| Formula | Symmetry | System | Method | Remark | Result | expt. |
|---|---|---|---|---|---|---|
| monoclinic AgAuS | P2₁/m | - | r2SCAN | - | calculated density 8.16 g/cm3; energy above the convex hull of competing phases 53 meV per atom; cohesive energy of the solid 3.16 eV atom⁻¹ | AgAuS (petrovskaite): density 9.44 g/cm³ (X-ray density) |
| tetragonal Al₂GeTe | I-42d | neutral Te vacancy, Te-rich | r2SCAN | - | formation energy E_f 3.89 eV | - |
| tetragonal BaAuZn₂Ge | I4mm | - | r2SCAN | - | V/N 22.0 Å³ per atom | - |
| (10-11) WC-type vanadium nitride surface | - | - | PBEsol | - | E_surf 3.38 J/m2 | - |
| Cu2B2SeS3 | C2 | - | HSE06 | - | computed band gap 2.54 eV | - |
| trigonal MnCo₃Ge₂ | P-3m1 | - | r²SCAN, from the Fermi surface | - | average Drude plasma frequency 4.50 eV | - |
| VGe2 | P6222 | (11-20) surface | PBEsol | - | work function Φ 4.32 eV | - |
| Nd3Pt2 | R-3 | (21-31) surface | r²SCAN+rVV10 | - | E_surf 1.17 J/m2 | - |
| orthorhombic NaSi₂N₃ | Cmc2₁ | - | r2SCAN | - | mean surface energy of the equilibrium morphology 1.83 J/m2 | - |
| rhombohedral RbNdTe₂ | R-3m | - | r²SCAN+rVV10 | - | V/N 38.9 Å³ per atom | volume 38.70 Å³/atom (diffraction) |
| hexagonal La₃AgSiS₇ | P6₃ | - | r2SCAN | - | shear elastic modulus 34 GPa; elastic modulus 87 GPa | - |
| monoclinic Na₃BiO₄ | P2/c | - | an optimally tuned hybrid (PBE-based, with a spin-orbit correction) | - | offset of the lowest direct gap above the band gap, calculated with the optimally tuned hybrid 0.15 eV | - |
| Ca2AgSi3 | Fmmm | (111) surface | RPBE | - | ΔE_N (RPBE) -0.49 eV | - |
| orthorhombic BaGa₂B₂O₇ | Cmcm | neutral O vacancy | HSE06 | - | vacancy-induced change in total magnetic moment 0.00 μB | - |
| LaNiAs2 | I-4m2 | - | r2SCAN | - | net magnetization 0.00 Bohr magnetons per atom | - |
| NiAs-type niobium monosulfide | - | - | r²SCAN+rVV10 | - | calculated density 6.70 g/cm3; energy above the convex hull of competing phases 48 meV per atom; cohesive energy of the solid 6.04 eV atom⁻¹; electronic DOS g(E_F) 0.67 per eV per atom | - |
| Y8TcSi7O28 | P1 | - | r2SCAN | - | calculated density 4.19 g/cm3; energy above the convex hull of competing phases 61 meV per atom; cohesive energy of the solid 6.79 eV atom⁻¹ | - |
| Y2NiS | Cmcm | (010) surface, no spin | r2SCAN | - | work function Φ 2.80 eV | - |
| orthorhombic Nb₁₃Rh₃ | Amm2 | - | r2SCAN | - | net magnetization 0.00 Bohr magnetons per atom | - |
| (010) orthorhombic TiGeSi surface | Cmcm | - | r2SCAN | - | ΔE_F* (r2SCAN) -0.733 eV | - |
| Sr4Ca3Co4Ge(PO4)8 | P1 | - | r²SCAN+U | - | V/N 12.5 Å³ per atom | - |
| (001) monoclinic AsSe₂ surface | C2 | - | band alignment in G0W0 (on r²SCAN's bands) | - | G0W0 ionization potential 5.55 eV; E_vac − E_CBM (G_0W_0) 4.33 eV; G₀W₀ band-edge margin for HER at pH 7 -0.31 eV; hole driving force for water oxidation (G0W0, pH 7) 0.30 eV; G₀W₀ minimum band-edge margin for overall water splitting at neutral pH on the lowest-energy surface -0.31 eV | - |
| (110) tetragonal Tl₂SnSe₅ surface | I4/mcm | - | r²SCAN+rVV10 | may be polar | E_surf 0.48 J/m2 | - |
| KCuZnTe2 | I-4m2 | neutral Zn vacancy | r2SCAN | - | vacancy-induced change in total magnetic moment 0.00 μB | - |
| ilmenite potassium metaantimonate | - | - | HSE06 | - | computed minimum vertical gap between the valence and conduction bands 4.91 eV; computed band gap with SOC 4.70 eV; calculated density 4.49 g/cm3; energy above the convex hull of competing phases -82 meV per atom | - |
| triclinic BaSi₇P₁₀ | P1 | - | the study of doping limits (r²SCAN, against HSE06's band edges) | - | depth of the n-type pinning level below the bottom of the conduction band -0.66 eV; Fermi-level limit for hole doping, measured upward from the top of the valence band 0.10 eV; lesser of the p-type doping limit above E_V and the n-type doping limit below E_C -0.66 eV | - |
| rock-salt CaSe | Fm-3m | - | r2SCAN | - | K_0 52 GPa | bulk modulus 51 GPa |
| tetragonal AgBiOSe | P4/nmm | - | r²SCAN+rVV10 | - | calculated density 9.12 g/cm3; energy above the convex hull of competing phases -9 meV per atom; cohesive energy of the solid 3.57 eV atom⁻¹ | - |
| GdRhTe | F-43m | - | r2SCAN | - | shear elastic modulus 46 GPa; elastic modulus 120 GPa | - |
| (010) orthorhombic YZr₄N₅ surface | Immm | - | r2SCAN | - | work function Φ 1.95 eV | - |
| Ru2FeSi | Fm-3m | (331) surface | r2SCAN | - | work function Φ 4.55 eV | - |
| D022 HfAl3 | I4/mmm | - | r²SCAN+rVV10 | - | net magnetization 0.00 Bohr magnetons per atom | - |